Computed values

According to PBE+D3, a nanosheet of MgPbO2 (+3% in-plane biaxial strain) (remark: doubtful) has a conduction band minimum below the vacuum level of 1.73 eV.
At the DFT-r2SCAN level, trigonal MnFeCo4Ni2 (P3m1, No. 156) (biaxially strained by +2% in the (0001) plane, cell otherwise fixed) shows a net magnetic moment μ of 1.82 μB/atom.
At the DFT-r2SCAN level, tetragonal BaPd2P2 (P4/mmm, No. 123) shows a DOS near EF (about ±0.2 eV) of 0.229 states/eV per atom.
At the DFT-PBE level, orthorhombic LaCoIn4 (Cmcm, No. 63) shows a net magnetic moment μ of 0.00 μB/atom.
According to DFT (LDA), tetragonal BaPbSn2O6 (P4/mmm, No. 123) has a minimum optical phonon frequency ω_min at the Γ point (imaginary modes negative) of -85.56 cm⁻¹, a direction-averaged optical dielectric constant of 5.307, a direction-averaged n(0) of 2.304 and a birefringence (ne − no) of -0.022.
At the PBE0 level, MgScS2I (I-4m2) (+1.5% biaxial strain in the (001) plane) shows a calculated VBM–CBM gap of 3.79 eV.
At the DFT (LDA) level, Cs2ClI (R-3m) shows a mass density of 3.989 g/cc, a mean NN distance of 3.478 angstrom, a lattice parameter a of 4.990 angstrom, a lattice parameter c of 24.79 angstrom and an average nearest-neighbor distance at the 6-coordinate Cs site of 3.551 angstrom.
According to DFT-r2SCAN, RuIr3Ni2Si3 (P3m1) (-3% uniaxial strain along [0001]) has a DOS near EF (about ±0.2 eV) of 0.660 states/eV per atom.
At the DFT-PBEsol level, a nanosheet of VSnS4 (at the lattice parameters of VSnSe4) shows a mean NN distance of 2.428 angstrom, a distance between the outermost atomic planes of 2.737 angstrom and an average nearest-neighbor distance at the 3-coordinate S site of 2.501 angstrom.
As measured, Ba2LaCu2TaO8 (P4/mmm) has a volume of 13.55 Å³/atom (diffraction). According to DFT-r2SCAN, tetragonal Ba2LaCu2TaO8 (P4/mmm, No. 123) has an atomic volume of 13.6 A^3/atom.
According to SevenNet-0 (machine-learned potential), orthorhombic V3Ga (Cmmm, No. 65) has an atomic volume of 13.9 A^3/atom.
At the PBE+D3 level, tetragonal CdZn3S2Te2 (P-4m2, No. 115) shows an atomic volume of 25.0 A^3/atom.
At the DFT-r2SCAN level, tetragonal LaMnGa2 (P4/mmm, No. 123) (-1.2% (001) biaxial strain) shows a net magnetic moment μ of 0.88 μB/atom.
According to DFT-PBE, orthorhombic YErFeSe4 (Cmc21, No. 36) has an atomic volume of 23.7 A^3/atom.
At the DFT (LDA) level, monoclinic Mg3SeTe2 (C2/m, No. 12) (remark: doubtful: the gap is so narrow that the bands may be inverted) shows a directional harmonic mean hole mass ⟨1/mh*⟩⁻¹ of 0.298 m₀.
At the DFT (LDA) level, PbSiBi2 (R3m) shows a calculated VBM–CBM gap of 0.00 eV.